Computed values

Crystal  Symmetry  Case  measured  Theory  Remark  Result
wurtzite indium bismuthide  -  -  -  PET-OMat-S (machine-learned potential)  -  energy relative to the P4/nmm phase 12.29 meV per atom
CaCd2P2  No. 164  -  a = 4.277, c = 7.031 Å (diffraction), density = 4.87 g/cm³ (CaAl2Si2 type, X-ray density, X-ray diffraction)  r2SCAN  -  cell length a 4.294 Å; lattice constant c 7.051 Å; density ρ 4.821 g cm⁻³; average distance from each atom to its closest neighbor 2.698 Å
Cu2InGaO4  No. 12  -  -  r2SCAN  -  volume per atom 12.3 Å^3/atom
LuTaN2O  No. 26  -  -  r2SCAN  -  lowest optical phonon frequency at Γ (imaginary shown as negative) 75.49 cm⁻¹
NaCaLaF6  P3  -1% biaxial strain in the (0001) plane  -  HSE06  -  calculated minimum direct band gap 9.750 eV
BaIr  R-3m  -  -  r2SCAN  doubtful: the run may have ended in a false, metastable or unconverged electronic or spin state  volume per atom 36.7 Å^3/atom
FeRhCoSi  No. 216  +2% [001] uniaxial strain  -  r2SCAN  -  magnetic moment 1.40 μB per atom
HfIrSn  No. 216  -  -  PET-OMat-S (machine-learned potential)  -  longitudinal sound speed in the polycrystalline material 3.590 km s⁻¹; shear sound speed (polycrystalline) 1.234 km s⁻¹; Debye characteristic temperature from elastic data 150.2 K
ZnB2O4 (zinc metaborate)  No. 66  -  ZnB2O4 (phase not stated): refractive index = 1.673 (at 589 nm, greatest principal value)  PBEsol  -  lowest optical phonon frequency at Γ (imaginary shown as negative) -84.37 cm⁻¹; average high-frequency dielectric constant 3.591; static refractive index n(0) averaged over directions 1.895
ordered Ti0.5Hf0.5  No. 123  -  -  PBEsol+SOC  -  N(E) within ~0.2 eV of EF 1.815 states/eV per atom
Cu5Pd  R32  -  -  AM05  doubtful: it includes the strain energy of another functional's geometry  E_f -0.04 eV atom⁻¹
In2Ga3P3S3  No. 25  -  -  MACE-MPA-0 (machine-learned potential)  -  E_f -0.47 eV atom⁻¹
LaTi2Si2C  No. 123  -  -  PBEsol+DMFT  -  largest persistent d-electron local moment in the paramagnet 0.123 Bohr magnetons; largest instantaneous d-shell magnetic moment 1.551 Bohr magnetons; ratio of the quasiparticle effective mass to the band mass 1.108
CsLiCdTeSe  C2221  -  -  SOGGA  -  volume per atom 29.8 Å^3/atom
GaAl3Sb3As  No. 25  -  -  PET-MAD-S 1.6 (machine-learned potential)  -  E_f -0.30 eV atom⁻¹
ordered In0.5Ga0.5As  No. 156  -  In0.5Ga0.5As (alloy, F-43m): band gap = 0.81 eV  M06-SX  -  calculated minimum direct band gap 0.514 eV
δ′-dititanium nitride  -  under biaxial strain of +2% in the (001) plane  -  PBEsol  -  lowest optical phonon frequency at Γ (imaginary shown as negative) 219.4 cm⁻¹
In2SiGeO7  P21  -  -  MACE-MPA-0+D3(BJ) (machine-learned potential)  -  VRH shear modulus G 53.12 GPa; Hill-averaged Young's modulus 139.7 GPa; highest Γ-point phonon frequency of the simulation cell 1059 cm⁻¹; Voigt-Reuss-Hill Poisson ratio ν_VRH 0.315; longitudinal sound speed in the polycrystalline material 6.093 km s⁻¹; shear sound speed (polycrystalline) 3.169 km s⁻¹
Nb2Ni4Al3Ge3  No. 139  under an applied pressure of 5 GPa  -  HSE06  -  volume per atom 13.0 Å^3/atom
NbMo5  No. 123  -  -  rSCAN  -  N(E) within ~0.2 eV of EF 0.557 states/eV per atom
B19 WIr  -  under biaxial strain of -2.25% in the (010) plane  unstrained WIr (Pmma): volume = 14.78 Å³/atom (diffraction)  vdW-DF2  -  volume per atom 15.8 Å^3/atom
BaPt3Cu2  No. 191  -  -  AM05  -  calculated Eg 0.00 eV
MgZnS2  P3m1  +2% uniaxial strain along [1-100]  -  RS-DDH  -  calculated minimum direct band gap 4.043 eV
Ba3Au2Cd2As4  No. 164  -  -  LDA  doubtful: it includes the strain energy of another functional's geometry  E_f -0.80 eV atom⁻¹